Relaxed structures from a DFT study of Se on O's site in SrBi2Ta2O9 (Cmc21)

They can include metastable forms and reference structures, such as a clean host or a free molecule. Learned potentials proposed many of the starting structures, and made any amorphous part.

A periodic cell (Bi16O71SeSr8Ta16), relaxed in r2SCAN with forces of up to 0.18 eV/Å left:
112
Lattice="0 0 -11.1166 0 11.1055 -5.5583 12.5713 -2.7764 0" pbc="T T T"
O 10.382 8.406 -15.51
O 1.702 8.369 -15.402
O 6.372 8.39 -15.151
O 12.553 3.935 -14.097
O 3.948 7.296 -14.114
Ta 10.449 4.168 -13.996
O 8.607 4.541 -14.039
Sr 12.523 6.877 -13.986
Ta 2.103 6.951 -14.019
Bi 5.08 4.022 -13.568
Bi 7.565 6.768 -13.54
Bi 5.087 9.556 -13.549
O 10.48 2.685 -12.736
O 2.089 5.454 -12.744
O 10.437 8.237 -12.742
O 1.695 2.711 -12.617
O 10.854 5.489 -12.606
O 1.68 8.248 -12.614
O 6.384 2.725 -12.381
O 6.265 5.482 -12.328
O 6.341 8.227 -12.312
O 8.63 1.008 -11.373
O 3.929 9.421 -11.431
Sr 12.532 -1.411 -11.271
O 12.567 1.61 -11.263
O 3.951 3.786 -11.335
O 8.6 6.579 -11.335
Ta 10.468 1.374 -11.224
Ta 2.117 4.155 -11.242
Sr 12.556 4.153 -11.192
Ta 10.456 6.928 -11.218
O 12.514 7.128 -11.217
Ta 2.08 9.706 -11.245
Bi 5.146 1.55 -10.876
Bi 7.579 -1.239 -10.842
Bi 7.584 4.361 -10.777
Bi 5.065 7.105 -10.769
O 2.007 0.067 -9.96
O 2.113 5.619 -9.955
O 10.421 8.413 -9.955
O 10.44 2.842 -9.944
O 10.822 0.031 -9.833
O 1.697 2.807 -9.824
O 10.806 5.587 -9.83
O 1.721 8.37 -9.848
O 6.382 0.084 -9.655
O 6.36 2.91 -9.607
O 6.316 5.689 -9.574
O 6.287 8.451 -9.569
O 12.453 -1.676 -8.587
O 8.549 -1.011 -8.493
Ta 1.784 1.375 -8.467
O 12.558 3.948 -8.524
O 8.595 4.559 -8.511
Ta 2.114 6.956 -8.454
O 3.957 7.317 -8.529
Ta 10.37 -1.373 -8.437
Sr 12.521 1.454 -8.445
Ta 10.44 4.187 -8.437
Sr 12.564 6.929 -8.432
Se 4.241 1.408 -8.16
Bi 7.576 1.217 -7.985
Bi 5.127 4.085 -7.976
Bi 7.586 6.819 -7.975
Bi 5.048 9.577 -8.02
O 1.809 -0.109 -7.165
O 10.44 2.676 -7.191
O 2.088 5.461 -7.193
O 10.472 8.248 -7.183
O 10.873 -0.077 -7.063
O 1.57 2.722 -7.067
O 1.703 8.271 -7.053
O 10.848 5.486 -7.048
O 6.364 -0.125 -6.768
O 6.311 8.291 -6.799
O 6.45 2.81 -6.714
O 6.316 5.545 -6.746
O 8.63 0.984 -5.777
O 3.931 3.79 -5.79
O 8.609 6.609 -5.808
Ta 10.475 1.379 -5.667
O 12.542 1.651 -5.723
Ta 2.085 4.145 -5.687
Ta 10.462 6.937 -5.663
O 12.539 7.163 -5.735
O 3.954 9.38 -5.739
Ta 2.106 9.704 -5.676
Sr 12.537 -1.432 -5.594
Sr 12.562 4.166 -5.646
Bi 7.582 -1.227 -5.22
Bi 5.086 1.598 -5.2
Bi 7.576 4.351 -5.215
Bi 5.061 7.13 -5.202
O 2.109 0.066 -4.403
O 10.408 2.847 -4.393
O 2.089 5.609 -4.4
O 10.863 0.047 -4.277
O 1.692 2.812 -4.294
O 10.816 5.592 -4.283
O 6.314 0.083 -4.007
O 6.362 2.893 -3.98
O 6.262 5.626 -3.987
O 12.568 -1.643 -2.964
O 3.959 1.758 -2.994
Ta 10.466 -1.372 -2.887
O 8.621 -1.006 -2.938
Ta 2.114 1.4 -2.898
Sr 0.006 4.18 -2.872
Bi 7.609 1.224 -2.473
O 2.1 -0.088 -1.628
O 10.884 -0.051 -1.504
O 6.316 -0.076 -1.272

A periodic cell (Bi16O71SeSr8Ta16, charge +2), relaxed in r2SCAN with forces of up to 0.28 eV/Å left:
112
Lattice="0 0 -11.1166 0 11.1055 -5.5583 12.5713 -2.7764 0" pbc="T T T"
O 10.433 8.398 -15.473
O 1.74 8.37 -15.422
O 6.411 8.358 -15.112
O 12.566 3.966 -14.09
O 3.977 7.297 -14.087
Ta 10.465 4.167 -13.994
O 8.613 4.52 -14.026
Sr 12.548 6.862 -14.032
Ta 2.119 6.97 -14.024
Bi 7.58 6.754 -13.595
Bi 5.114 9.486 -13.56
Bi 5.062 3.977 -13.459
O 10.496 2.705 -12.708
O 2.079 5.506 -12.723
O 10.302 8.262 -12.711
O 1.686 2.74 -12.64
O 10.873 5.514 -12.626
O 1.71 8.317 -12.647
O 6.311 2.599 -12.269
O 6.329 5.462 -12.326
O 6.378 8.2 -12.309
O 8.656 0.962 -11.356
O 3.938 3.78 -11.417
O 12.556 7.222 -11.35
Sr 12.537 -1.42 -11.315
Ta 2.117 4.169 -11.263
O 0.014 4.386 -11.262
O 3.983 9.321 -11.34
Ta 2.151 9.717 -11.256
Ta 10.491 1.367 -11.219
O 8.648 6.416 -11.232
Sr 0.024 6.924 -11.235
Ta 10.53 6.939 -11.236
Bi 5.016 1.233 -11.118
Bi 7.607 -1.255 -10.853
Bi 7.659 4.526 -10.774
Bi 5.049 7.089 -10.763
O 1.945 0.07 -9.947
O 10.479 2.831 -9.928
O 2.14 5.616 -9.947
O 10.928 5.591 -9.857
O 1.718 8.39 -9.876
O 10.449 8.385 -9.937
O 10.891 0.002 -9.841
O 1.712 2.805 -9.835
O 6.315 0.022 -9.747
O 6.326 8.404 -9.577
O 6.271 5.588 -9.515
O 5.501 2.427 -9.222
O 8.637 4.586 -8.567
O 3.98 7.326 -8.573
O 8.554 -0.924 -8.53
Ta 1.76 1.406 -8.491
Sr 12.533 1.478 -8.458
Ta 10.486 4.21 -8.458
O 0.037 6.737 -8.503
Ta 2.114 6.967 -8.47
O 12.477 -1.716 -8.416
Ta 10.358 -1.359 -8.437
Sr 0.023 9.734 -8.431
Se 4.33 1.396 -8.179
Bi 5.046 9.504 -8.071
Bi 7.557 1.203 -7.933
Bi 7.608 6.827 -7.934
Bi 4.99 4.229 -7.755
O 2.186 -0.002 -7.176
O 10.49 2.73 -7.178
O 2.154 5.495 -7.179
O 10.489 8.292 -7.154
O 10.876 -0.046 -7.083
O 1.624 2.765 -7.083
O 10.855 5.524 -7.075
O 1.758 8.305 -7.072
O 6.378 -0.152 -6.775
O 6.311 8.287 -6.788
O 6.396 2.854 -6.67
O 6.312 5.582 -6.691
O 8.626 1.045 -5.874
O 8.618 6.625 -5.823
Ta 10.482 1.399 -5.687
O 12.561 1.659 -5.73
O 3.95 3.858 -5.715
Ta 2.069 4.173 -5.674
Sr 12.569 4.193 -5.66
Ta 10.479 6.943 -5.666
O 12.542 7.142 -5.742
O 3.981 9.495 -5.735
Ta 2.122 9.713 -5.682
Sr 12.549 -1.375 -5.603
Bi 7.589 -1.252 -5.218
Bi 7.592 4.312 -5.161
Bi 5.085 7.111 -5.172
Bi 5.103 1.604 -5.124
O 2.122 0.064 -4.392
O 10.423 2.833 -4.376
O 2.079 5.627 -4.383
O 10.837 0.05 -4.308
O 1.716 2.822 -4.302
O 10.806 5.584 -4.295
O 6.341 0.074 -4.015
O 6.294 5.642 -3.986
O 6.394 2.866 -3.912
O 0.003 1.16 -2.983
O 3.974 1.754 -2.951
Ta 10.47 -1.362 -2.893
O 8.622 -1.006 -2.938
Ta 2.104 1.411 -2.905
Sr 12.57 1.421 -2.883
Bi 7.643 1.222 -2.457
O 2.075 -0.042 -1.605
O 10.896 -0.026 -1.528
O 6.324 -0.111 -1.316

A periodic cell (Bi16O71SeSr8Ta16, charge +4), relaxed in r2SCAN with forces of up to 0.17 eV/Å left:
112
Lattice="0 0 -11.1166 0 11.1055 -5.5583 12.5713 -2.7764 0" pbc="T T T"
O 10.413 8.391 -15.461
O 1.758 8.4 -15.369
O 6.389 8.399 -15.093
O 8.598 4.537 -14.178
O 12.518 3.987 -14.1
Ta 10.495 4.168 -13.995
Sr 12.532 6.864 -13.98
Ta 2.126 6.978 -13.987
O 3.985 7.269 -14.02
Bi 7.582 6.813 -13.613
Bi 5.062 9.521 -13.578
Bi 5.063 4.035 -13.505
O 10.48 2.702 -12.717
O 1.969 5.528 -12.705
O 10.433 8.256 -12.704
O 1.681 2.733 -12.606
O 10.819 5.504 -12.61
O 1.69 8.309 -12.612
O 6.296 2.599 -12.368
O 6.338 5.493 -12.338
O 6.333 8.202 -12.34
O 3.929 3.92 -11.558
O 8.643 0.968 -11.442
O 3.987 9.331 -11.387
Sr 12.539 -1.377 -11.258
Bi 4.985 1.218 -11.289
O 0.004 9.952 -11.273
Ta 10.476 1.378 -11.214
O 12.565 1.581 -11.214
Ta 2.112 4.184 -11.236
O 8.64 6.434 -11.193
Sr 0.022 6.921 -11.215
Ta 10.523 6.929 -11.193
Ta 2.152 9.721 -11.233
Bi 7.573 -1.247 -10.901
Bi 5.059 7.087 -10.895
Bi 7.648 4.522 -10.755
O 2.286 0.119 -9.881
O 10.442 2.846 -9.931
O 2.146 5.613 -9.923
O 10.446 8.387 -9.919
O 10.823 0.008 -9.825
O 6.308 0.101 -9.822
O 1.841 2.812 -9.8
O 10.926 5.588 -9.835
O 1.82 8.38 -9.821
O 5.205 2.679 -9.567
O 6.281 8.357 -9.589
O 6.245 5.612 -9.545
O 12.565 -1.684 -8.55
O 8.634 4.621 -8.562
O 0.028 6.737 -8.522
Ta 10.386 -1.371 -8.427
O 8.556 -0.974 -8.45
Ta 1.834 1.409 -8.42
Sr 12.546 1.459 -8.444
Ta 10.476 4.203 -8.438
Ta 2.056 6.983 -8.425
Sr 0.029 9.733 -8.409
O 4.013 7.035 -8.344
Se 4.652 1.728 -8.195
Bi 4.688 4.763 -7.968
Bi 5.037 9.428 -8.045
Bi 7.672 1.041 -7.948
Bi 7.633 6.794 -7.941
O 10.479 2.713 -7.183
O 2.025 5.463 -7.18
O 10.917 -0.073 -7.085
O 2.153 -0.022 -7.146
O 5.825 2.519 -7.109
O 10.906 5.524 -7.059
O 10.505 8.278 -7.143
O 1.648 2.733 -7.031
O 1.752 8.312 -7.034
O 6.352 -0.203 -6.823
O 6.259 5.56 -6.765
O 6.344 8.27 -6.756
O 8.63 0.978 -5.909
O 3.942 4.051 -5.8
O 8.634 6.543 -5.804
O 3.998 9.407 -5.774
Ta 10.505 1.391 -5.671
O 12.528 1.634 -5.694
Ta 10.499 6.939 -5.654
Sr 12.548 -1.391 -5.572
Ta 2.089 4.187 -5.633
Sr 0.016 6.961 -5.628
Ta 2.149 9.74 -5.618
O 0.026 9.98 -5.641
Bi 7.538 -1.287 -5.223
Bi 5.071 7.14 -5.167
Bi 7.631 4.373 -5.103
Bi 4.944 1.498 -4.941
O 2.166 0.063 -4.366
O 10.387 2.824 -4.383
O 2.039 5.652 -4.358
O 10.823 0.036 -4.288
O 1.765 2.824 -4.275
O 10.83 5.591 -4.292
O 6.342 2.84 -4.068
O 6.272 0.035 -4.022
O 6.342 5.694 -4
O 0.026 1.155 -2.984
Ta 10.444 -1.357 -2.875
O 8.6 -1.011 -2.932
Ta 2.053 1.405 -2.857
O 3.982 1.729 -2.91
Sr 0.001 4.202 -2.867
Bi 7.659 1.21 -2.488
O 2.086 -0.042 -1.563
O 10.903 -0.038 -1.518
O 6.333 -0.158 -1.386

A periodic cell (Bi16O71SeSr8Ta16, charge +1, atomic moments summing to 0.8 μB), relaxed in r2SCAN with forces of up to 0.12 eV/Å left:
112
Lattice="0 0 -11.1166 0 11.1055 -5.5583 12.5713 -2.7764 0" pbc="T T T"
O 10.382 8.409 -15.51
O 1.702 8.372 -15.414
O 6.376 8.389 -15.138
O 12.558 3.942 -14.103
O 3.954 7.311 -14.114
Ta 10.456 4.165 -13.998
O 8.607 4.528 -14.039
Sr 12.527 6.869 -13.995
Ta 2.1 6.965 -14.031
Bi 5.062 4.033 -13.55
Bi 7.58 6.733 -13.519
Bi 5.101 9.513 -13.541
O 10.496 2.685 -12.735
O 2.086 5.474 -12.747
O 10.39 8.235 -12.743
O 1.696 2.721 -12.629
O 10.86 5.49 -12.613
O 1.684 8.267 -12.629
O 6.35 2.685 -12.371
O 6.272 5.46 -12.311
O 6.35 8.207 -12.303
O 8.631 1.013 -11.376
O 3.95 3.786 -11.375
O 3.939 9.379 -11.412
Sr 12.525 -1.408 -11.297
Ta 2.122 4.173 -11.262
O 0.005 4.377 -11.257
O 8.608 6.513 -11.302
O 12.538 7.165 -11.283
Ta 10.471 1.372 -11.225
Sr 12.564 4.148 -11.206
Ta 10.457 6.923 -11.225
Ta 2.092 9.703 -11.243
Bi 5.152 1.499 -10.943
Bi 7.575 -1.246 -10.831
Bi 5.052 7.102 -10.754
Bi 7.551 4.349 -10.721
O 1.994 0.075 -9.967
O 2.128 5.622 -9.957
O 10.427 8.406 -9.958
O 10.45 2.843 -9.948
O 1.714 8.374 -9.857
O 10.83 0.022 -9.835
O 1.723 2.811 -9.833
O 10.852 5.596 -9.838
O 6.365 0.088 -9.668
O 6.257 2.854 -9.558
O 6.29 8.442 -9.566
O 6.277 5.662 -9.527
O 12.452 -1.698 -8.55
O 8.534 -1.001 -8.501
Ta 1.748 1.397 -8.498
Sr 12.514 1.466 -8.452
O 12.567 3.948 -8.525
O 8.603 4.564 -8.54
Ta 2.108 6.959 -8.455
O 3.956 7.33 -8.53
Ta 10.347 -1.372 -8.439
Ta 10.454 4.194 -8.446
Sr 12.567 6.939 -8.434
Se 4.242 1.355 -8.108
Bi 7.565 1.224 -7.974
Bi 7.593 6.833 -7.964
Bi 5.037 9.555 -8.024
Bi 5.113 4.118 -7.912
O 1.948 -0.066 -7.178
O 10.448 2.688 -7.195
O 2.099 5.471 -7.192
O 10.468 8.255 -7.184
O 10.868 -0.074 -7.073
O 1.578 2.736 -7.085
O 10.847 5.493 -7.057
O 1.702 8.284 -7.063
O 6.368 -0.137 -6.772
O 6.315 8.297 -6.79
O 6.44 2.814 -6.704
O 6.309 5.549 -6.742
O 8.627 0.997 -5.789
O 3.934 3.798 -5.774
O 8.607 6.602 -5.822
Ta 10.472 1.383 -5.675
O 12.547 1.649 -5.728
Ta 2.08 4.153 -5.687
Sr 12.558 4.171 -5.654
Ta 10.465 6.941 -5.665
O 12.533 7.166 -5.739
O 3.954 9.386 -5.742
Ta 2.107 9.71 -5.685
Sr 12.535 -1.414 -5.598
Bi 7.578 -1.225 -5.222
Bi 5.087 1.612 -5.154
Bi 7.589 4.349 -5.191
Bi 5.059 7.132 -5.186
O 2.113 0.063 -4.402
O 10.414 2.846 -4.396
O 2.095 5.614 -4.4
O 10.855 0.047 -4.287
O 1.692 2.812 -4.303
O 10.811 5.594 -4.285
O 6.313 0.087 -4.004
O 6.366 2.896 -3.959
O 6.273 5.634 -3.982
O 12.569 -1.635 -2.968
O 3.961 1.764 -3.006
Ta 10.461 -1.37 -2.894
O 8.614 -1.001 -2.935
Ta 2.105 1.405 -2.905
Sr -0.001 4.183 -2.881
Bi 7.628 1.216 -2.472
O 2.099 -0.075 -1.627
O 10.88 -0.047 -1.513
O 6.298 -0.059 -1.266

A periodic cell (Bi16O71SeSr8Ta16, charge +3, atomic moments summing to 0.8 μB), relaxed in r2SCAN with forces of up to 0.38 eV/Å left:
112
Lattice="0 0 -11.1166 0 11.1055 -5.5583 12.5713 -2.7764 0" pbc="T T T"
O 10.428 8.396 -15.473
O 1.756 8.356 -15.422
O 6.366 8.432 -15.078
O 0.004 6.739 -14.099
Ta 10.475 4.159 -13.991
O 8.621 4.521 -14.034
Sr 12.547 6.843 -14.028
Ta 2.104 6.957 -14.01
O 3.975 7.313 -14.029
Bi 7.596 6.757 -13.565
Bi 5.075 4.029 -13.485
Bi 5.034 9.4 -13.476
O 10.516 2.693 -12.714
O 2.055 5.492 -12.719
O 10.312 8.245 -12.72
O 1.694 2.72 -12.637
O 10.881 5.499 -12.624
O 1.693 8.295 -12.636
O 6.304 2.617 -12.297
O 6.348 5.454 -12.31
O 6.345 8.173 -12.292
O 3.945 3.8 -11.466
O 8.649 0.976 -11.378
Sr 12.537 -1.418 -11.315
Bi 4.946 1.281 -11.252
Ta 2.12 4.148 -11.259
O 12.561 7.21 -11.341
O 3.969 9.281 -11.338
Ta 10.486 1.362 -11.214
O 0.017 4.352 -11.245
O 8.65 6.406 -11.235
Sr 0.018 6.896 -11.225
Ta 10.539 6.931 -11.229
Ta 2.13 9.697 -11.243
Bi 7.543 -1.171 -10.809
Bi 7.685 4.509 -10.749
Bi 5.047 7.045 -10.723
O 1.98 0.047 -9.954
O 10.473 2.828 -9.933
O 2.149 5.595 -9.941
O 10.933 5.582 -9.856
O 1.715 8.369 -9.865
O 10.455 8.378 -9.942
O 10.869 -0.006 -9.838
O 6.263 0.211 -9.783
O 1.76 2.773 -9.834
O 6.326 8.387 -9.563
O 6.287 5.567 -9.485
O 5.267 2.511 -9.268
O 8.65 4.599 -8.558
O 8.533 -0.906 -8.511
Ta 1.762 1.343 -8.501
Sr 12.552 1.443 -8.46
Ta 10.496 4.2 -8.45
O 0.038 6.705 -8.504
Ta 2.108 6.944 -8.468
O 3.985 7.291 -8.541
O 12.482 -1.707 -8.435
Ta 10.334 -1.365 -8.437
Sr 0.019 9.729 -8.428
Se 4.385 1.396 -8.224
Bi 5.031 9.495 -8.068
Bi 7.599 1.214 -7.856
Bi 7.655 6.871 -7.91
Bi 5.01 4.351 -7.723
O 2.173 -0.057 -7.19
O 10.487 2.707 -7.182
O 2.158 5.475 -7.174
O 10.489 8.275 -7.164
O 10.877 -0.067 -7.082
O 1.743 2.716 -7.095
O 10.875 5.51 -7.068
O 1.741 8.285 -7.072
O 6.345 -0.133 -6.771
O 6.33 8.313 -6.772
O 6.39 2.889 -6.714
O 6.339 5.642 -6.663
O 8.635 1.034 -5.857
O 0.014 4.387 -5.763
O 8.632 6.618 -5.82
O 3.986 9.471 -5.773
Ta 10.508 1.386 -5.684
O 3.983 3.883 -5.7
Ta 2.099 4.164 -5.665
Sr 0.004 6.945 -5.657
Ta 10.497 6.94 -5.66
O 12.552 7.146 -5.729
Ta 2.125 9.685 -5.696
Sr 12.562 -1.38 -5.601
Bi 7.577 -1.247 -5.194
Bi 7.615 4.344 -5.154
Bi 5.096 7.162 -5.163
Bi 5.103 1.621 -5.115
O 2.125 0.051 -4.397
O 10.459 2.821 -4.382
O 2.089 5.611 -4.374
O 10.849 0.04 -4.308
O 1.731 2.809 -4.305
O 10.813 5.575 -4.295
O 6.332 0.088 -4.013
O 6.32 5.68 -3.977
O 6.402 2.88 -3.928
O 8.619 -1.016 -2.971
O 0.008 1.155 -2.986
O 3.983 1.745 -2.952
Ta 10.473 -1.368 -2.892
Ta 2.108 1.399 -2.905
Sr 0.005 4.181 -2.874
Bi 7.647 1.242 -2.465
O 2.083 -0.06 -1.613
O 10.886 -0.039 -1.527
O 6.298 -0.087 -1.338

A periodic cell (Bi16O71SeSr8Ta16, charge +6), relaxed in r2SCAN with forces of up to 0.43 eV/Å left:
112
Lattice="0 0 -11.1166 0 11.1055 -5.5583 12.5713 -2.7764 0" pbc="T T T"
O 10.445 8.409 -15.528
O 1.746 8.375 -15.401
O 6.321 8.558 -15.175
O 8.634 4.597 -14.142
O 0.031 6.722 -14.058
O 4.006 7.323 -14.064
Ta 10.503 4.189 -13.988
Ta 2.087 6.948 -14.002
Sr 0.018 9.678 -14.008
Bi 5.065 4.168 -13.477
Bi 7.653 6.827 -13.51
Bi 4.947 9.278 -13.497
O 10.406 2.695 -12.759
O 2.137 5.466 -12.757
O 10.404 8.234 -12.757
O 1.68 2.705 -12.626
O 10.898 5.501 -12.623
O 1.752 8.304 -12.636
O 6.388 5.484 -12.326
O 6.344 8.213 -12.304
O 6.214 2.665 -12.247
O 8.639 0.956 -11.354
O 12.566 1.668 -11.367
O 3.914 3.701 -11.387
Sr 12.528 -1.424 -11.259
Bi 4.633 1.482 -11.335
O 8.665 6.429 -11.289
O 4.003 9.317 -11.341
O 0.025 9.985 -11.316
Ta 10.503 1.375 -11.236
Ta 2.053 4.167 -11.237
Ta 10.559 6.946 -11.22
Sr 0.042 6.958 -11.211
Ta 2.156 9.738 -11.25
Bi 7.607 -1.406 -10.981
Bi 7.72 4.5 -10.777
Bi 5.063 7.075 -10.73
O 2.12 0.094 -9.977
O 10.475 2.842 -9.962
O 2.139 5.617 -9.966
O 10.442 8.413 -9.972
O 10.901 0.041 -9.856
O 1.559 2.831 -9.887
O 10.92 5.602 -9.854
O 1.782 8.402 -9.851
O 5.931 0.803 -9.481
O 6.28 5.53 -9.544
O 6.336 8.361 -9.537
O 3.828 2.137 -8.932
O 8.615 -0.94 -8.609
O 8.654 4.578 -8.593
O 12.564 -1.667 -8.498
Ta 10.466 -1.393 -8.47
Ta 1.917 1.425 -8.494
Ta 10.508 4.185 -8.457
O 0.04 6.727 -8.521
Ta 2.096 6.981 -8.462
O 4.023 7.2 -8.487
Sr 12.558 1.444 -8.438
Sr 0.018 9.7 -8.418
Se 5.087 1.207 -8.004
Bi 7.638 6.712 -7.962
Bi 5.024 9.451 -7.988
Bi 8.145 1.111 -7.929
Bi 4.718 4.533 -7.926
O 6.001 2.63 -7.583
O 2.208 -0.034 -7.23
O 10.474 2.681 -7.206
O 2.157 5.457 -7.217
O 10.454 8.257 -7.19
O 10.848 -0.053 -7.101
O 1.722 2.728 -7.078
O 10.875 5.495 -7.069
O 1.747 8.278 -7.067
O 6.492 0.058 -7.015
O 6.241 5.511 -6.755
O 6.398 8.259 -6.758
O 4.003 3.894 -5.854
O 8.684 1.035 -5.816
O 0.027 4.393 -5.756
O 8.622 6.535 -5.776
O 3.979 9.358 -5.787
Ta 2.13 4.172 -5.668
Ta 10.51 6.911 -5.675
Sr 0.031 6.961 -5.653
O 12.57 7.155 -5.74
Ta 2.127 9.695 -5.662
Sr 0.007 1.405 -5.649
Ta 10.578 1.404 -5.632
Bi 5.05 7.15 -5.185
Bi 7.515 -1.184 -5.119
Bi 7.621 4.442 -5.067
Bi 4.909 1.585 -4.78
O 2.211 0.106 -4.432
O 10.509 2.863 -4.395
O 2.129 5.645 -4.41
O 10.884 0.038 -4.291
O 1.803 2.825 -4.299
O 10.876 5.595 -4.292
O 6.336 5.769 -3.954
O 6.211 0.064 -3.919
O 6.287 2.965 -3.935
O 8.582 -0.995 -2.98
O 0.027 1.127 -3.008
Ta 10.429 -1.37 -2.894
Ta 1.998 1.383 -2.879
Sr 0.015 4.184 -2.869
O 3.982 1.716 -2.823
Bi 7.598 1.248 -2.252
O 2.111 -0.089 -1.629
O 10.886 -0.059 -1.537
O 6.251 -0.112 -1.121

A periodic cell (Bi16O71SeSr8Ta16, charge +5, atomic moments summing to 0.8 μB), relaxed in r2SCAN with forces of up to 0.30 eV/Å left:
112
Lattice="0 0 -11.1166 0 11.1055 -5.5583 12.5713 -2.7764 0" pbc="T T T"
O 10.441 8.378 -15.466
O 1.777 8.384 -15.372
O 6.35 8.457 -15.076
O 8.612 4.535 -14.182
O 12.539 3.982 -14.099
Ta 10.502 4.165 -13.992
Sr 12.535 6.839 -13.98
Ta 2.121 6.961 -13.98
O 3.987 7.279 -13.981
Bi 7.595 6.831 -13.59
Bi 5.067 4.108 -13.536
Bi 5.007 9.459 -13.523
O 10.497 2.693 -12.719
O 1.98 5.506 -12.7
O 10.441 8.231 -12.712
O 1.681 2.713 -12.607
O 10.834 5.489 -12.606
O 1.69 8.286 -12.605
O 6.286 2.651 -12.375
O 6.344 5.505 -12.337
O 6.321 8.207 -12.325
O 3.929 3.873 -11.578
O 8.632 0.998 -11.442
Bi 4.868 1.325 -11.401
O 3.981 9.302 -11.364
Sr 12.528 -1.386 -11.267
O 0.011 9.944 -11.268
Ta 10.471 1.368 -11.215
Ta 2.111 4.164 -11.233
O 0.003 4.334 -11.21
O 8.642 6.427 -11.207
Sr 0.015 6.898 -11.217
Ta 10.527 6.918 -11.188
Ta 2.135 9.708 -11.23
Bi 7.476 -1.142 -10.863
Bi 5.041 7.095 -10.872
Bi 7.643 4.526 -10.753
O 2.312 0.1 -9.895
O 10.449 2.837 -9.932
O 2.166 5.585 -9.912
O 10.448 8.378 -9.924
O 10.814 -0.004 -9.824
O 6.19 0.289 -9.837
O 1.854 2.779 -9.806
O 10.932 5.571 -9.831
O 1.806 8.36 -9.819
O 6.277 8.356 -9.573
O 4.975 2.719 -9.52
O 6.23 5.604 -9.533
O 8.631 4.621 -8.556
O 0.008 1.078 -8.536
O 0.039 6.696 -8.503
Ta 10.385 -1.399 -8.434
O 8.548 -1.005 -8.446
Ta 1.837 1.359 -8.44
Sr 12.563 1.423 -8.447
Ta 10.458 4.189 -8.435
Ta 2.027 6.973 -8.43
O 4.013 7.053 -8.36
Sr 0.018 9.724 -8.407
Se 4.875 1.687 -8.167
Bi 4.675 4.878 -7.981
Bi 5.019 9.451 -8.047
Bi 7.84 1.029 -7.871
Bi 7.646 6.84 -7.919
O 2.163 -0.073 -7.169
O 5.964 2.576 -7.172
O 10.45 2.683 -7.189
O 2.087 5.447 -7.169
O 10.502 8.262 -7.155
O 10.902 -0.094 -7.093
O 1.771 2.698 -7.055
O 10.916 5.5 -7.056
O 1.748 8.294 -7.035
O 6.34 -0.146 -6.862
O 6.252 5.618 -6.75
O 6.352 8.315 -6.747
O 8.654 0.951 -5.849
O 8.641 6.542 -5.804
O 4 9.389 -5.797
Ta 10.557 1.381 -5.658
O 12.553 1.594 -5.743
O 3.992 3.986 -5.75
Ta 10.511 6.925 -5.66
Sr 12.561 -1.397 -5.583
Ta 2.145 4.168 -5.632
Sr 0.029 6.942 -5.622
Ta 2.15 9.72 -5.629
O 0.035 9.968 -5.65
Bi 7.516 -1.265 -5.198
Bi 5.075 7.183 -5.171
Bi 7.632 4.409 -5.107
Bi 4.922 1.543 -4.908
O 2.171 0.055 -4.379
O 10.443 2.812 -4.383
O 2.062 5.626 -4.353
O 10.854 0.021 -4.284
O 1.763 2.807 -4.285
O 10.838 5.579 -4.295
O 6.243 0.052 -4.013
O 6.341 2.87 -4.041
O 6.352 5.728 -3.988
O 8.589 -1.012 -2.96
O 0.029 1.139 -2.981
Ta 10.429 -1.363 -2.878
Ta 2.032 1.392 -2.863
O 3.98 1.726 -2.908
Sr 0.011 4.191 -2.857
Bi 7.636 1.247 -2.485
O 2.102 -0.06 -1.575
O 10.89 -0.051 -1.518
O 6.268 -0.099 -1.387
